Simulation summary

PBE0 gives indium gallium aluminum nitride (InGa₂Al₃N₆) [P3m1] ((10-10) plane strained biaxially by -0.8%) a calculated smallest direct gap of 3.165 eV.

PBE gives Na2O [Fm-3m] (+2.4% uniaxial strain along [111]) (remark: without LO-TO splitting) a highest zone-center phonon of 273 cm⁻¹.

r²SCAN gives fcc Cu a density of states within about 0.2 eV of the Fermi level of 0.286 states/eV per atom, a mean Fermi velocity of 11.39 10⁵ m/s, a shear modulus (Hill average) of 57.44 GPa, a Young's modulus (Hill average) of 154.2 GPa, an elastic constant C11 of 200.8 GPa and an elastic constant C12 of 143.7 GPa. In the lab, it shows a shear modulus of 48.3 GPa (293 K, 99.9% purity), a Young's modulus of 117 GPa (bulk material), a C11 of 168.4 GPa (fcc) and a C12 of 122.1 GPa (fcc).

PBEsol gives the Ir-Ni-Cu compound Ir₂NiCu [I4/mmm] a formation energy of 0.17 eV per atom.

PET-OMat-S (machine-learned potential) gives cesium lanthanum tin sulfide (CsLaSn₂S₆) [P4/mmm] (remark: without LO-TO splitting) a highest zone-center phonon of 303 cm⁻¹.

LDA gives ordered GeS₀.₂₅Se₀.₇₅ [Pm] ((001) plane strained biaxially by -2%) an electron effective mass of 0.21 electron masses.

PET-MAD-S 1.6 (machine-learned potential) predicts that HfMo2N3 [C2/m] (+2.4% biaxial strain in the (010) plane) has a volume of 11.0 Å³ per atom.

HSE06@PBE gives monoclinic HfO2 [P21/c] a calculated band gap of 5.83 eV. Measurements on it find a band gap of 6.0 eV (monoclinic, approximate).

PET-MAD-S 1.6 (machine-learned potential) predicts that ordered Si₀.₈₇₅Ge₀.₁₂₅ [P-43m] (+2.4% biaxial strain parallel to (001), zero out-of-plane strain) has an energy relative to the unstrained cell of 13.78 meV/atom and a mean in-plane stress, positive in tension of 4.270 GPa.

PBEsol predicts that Al₂B₂N₃Sb [P3m1] (at 10 gigapascals) has a volume of 10.5 Å³ per atom.

HSE06+D3(BJ) gives CdI2-type SnSe₂ ((0001) plane strained biaxially by +2%) a calculated band gap of 0.78 eV. When unstrained SnSe2 (P-3m1) is measured, the band gap is 1.0 eV.

PBEsol gives the Co-Cu-Sn compound Co₃Cu₃Sn₂ [Amm2] ((001) plane strained biaxially by -3%) a volume of 12.6 Å³ per atom.

PBEsol predicts that titanium niobium aluminum carbide (Ti₃Nb₃Al₂C₄) [P3m1] (uniaxial strain ε = -2% along [11-20]) has a volume of 12.6 Å³ per atom.

PBEsol gives WCrB8 [C2/m] (+0.8% biaxial strain in the (010) plane) a density of states within about 0.2 eV of the Fermi level of 0.108 states/eV per atom, an energy relative to the unstrained cell of 2.498 meV/atom and a mean in-plane stress, positive in tension of 6.336 GPa.

r²SCAN+rVV10 predicts that the Fe-Pt compound Fe₂Pt [R32] has a magnetic moment of 2.01 μB per atom.

r²SCAN gives TiSnS4 [P-3m1] (remark: doubtful: it includes the strain energy of another functional's geometry) a formation energy of -0.98 eV per atom.

LDA gives cesium scandium chloride (CsScCl₃) [P6₃/mmc] a density of states within about 0.2 eV of the Fermi level of 0.477 states/eV per atom.

SevenNet-l3i5 (machine-learned potential) gives δ-Al₃Ni₂ (uniaxial strain ε = -0.8% along [0001]) an energy relative to the unstrained cell of 0.602 meV/atom and a uniaxial stress, positive in tension of -1.764 GPa.

PBEsol predicts that lutetium scandium aluminum oxide (Lu₂ScAlO₆) [R-3] (+2.25% [1-100]/[0001] shear strain) has an energy relative to the unstrained cell of 1.114 meV/atom and a shear stress of 1.410 GPa.

LDA gives ordered Mg₀.₅Zn₀.₅O [Pm] (-2.25% biaxial strain parallel to (001), zero out-of-plane strain) a calculated smallest direct gap of 1.906 eV. As measured, Mg0.5Zn0.5O (alloy, P63mc) has a band gap of 4.5 eV (film).

PET-OMat-S (machine-learned potential) gives tantalum tin sulfide (TaSnS₈) [P422] an elastic constant C44 of 15.70 GPa.

PET-OMat-S (machine-learned potential) predicts that In₄BP₃As₂ [R3m] has a volume of 24.7 Å³ per atom.

PBE gives MnGeO3 [R3c] (-3.6% biaxial strain in the (0001) plane) a magnetic moment of 0.00 μB per atom.

optB88-vdW gives delafossite PdCoO₂ (at 12 gigapascals) a volume of 10.0 Å³ per atom.